Calculations on the (0001) facet of intermetallic MgAg4Al2 (R-3m) (13.9 Å thick) with r²SCAN (remark: doubtful) yield a workfunction of 3.8 eV.

With r²SCAN, we obtain for the point defect S_P in a sheet of CrPO5 (substitution level 1/4) a workfunction of 6.0 eV.

Calculations on the (110) facet of intermetallic V5Mo3 (P4/mmm) (4.3 Å thick) with HISS yield a workfunction of 4.6 eV.

With GGA-PBEsol, we obtain for a (010) thin film of intermetallic Sr4RhAg (film thickness ~14 Å, plane indexed on the ordered lattice) a workfunction of 2.7 eV.

With GGA-PBEsol, we obtain for a (110) film of MgMnRhPt (about 9 Å thick, with Cd for the outermost Mg) a workfunction of 4.7 eV.

Calculations on the (10-10) facet of In2S (indium sulfide) (P31m) (22.8 Å thick) with GGA-PBEsol yield a workfunction of 3.8 eV.

With r2SCAN+rVV10, we obtain for the (010) facet of intermetallic Ni2CuAl4 (Amm2) (6.9 Å thick) a workfunction of 4.2 eV.

With rev-vdW-DF2, we obtain for the (10-10) surface of V2GaC (P63/mmc) (10.0 Å film) a workfunction of 4.1 eV.

Calculations on the (10-10) facet of Ti2Co3Ge (titanium cobalt germanide) (P6_3/mmc) (8.3 Å thick) with LDA yield a workfunction of 4.1 eV.

Calculations on a freestanding sheet of Sc4C2F3 with r2SCAN-L yield a workfunction of 3.7 eV.

Calculations on the (101) surface of MoPt (P4/mmm) (4.5 Å film) with r²SCAN yield a workfunction of 5.1 eV.

With HSE, we obtain for the (100) facet of Bi2CuO4 (bismuth copper oxide) (I4/mmm) (9.8 Å thick) a workfunction of 4.8 eV. Measurements on Bi2CuO4 (P4/ncc) find a work function of 5.79 eV (film, UPS secondary-electron cutoff).

With GGA-PBEsol, we obtain for the (100) facet of BaRuRhP2 (barium ruthenium rhodium phosphide) (I-4m2) (5.9 Å thick) a workfunction of 4.0 eV.

With r²SCAN, we obtain for the (010) facet of intermetallic Sr3Au2Ga4 (C2/m) (6.7 Å thick) a workfunction of 3.2 eV.

Calculations on a (110) thin film of CeC2 (cerium carbide) (around 10 angstroms thick, outermost cerium swapped out for strontium) with r²SCAN (remark: doubtful) yield a workfunction of 2.1 eV.

Calculations on the (110) facet of intermetallic Mg4RhNi (P4/mmm) (8.8 Å thick) with HSEsol (remark: doubtful) yield a workfunction of 4.0 eV.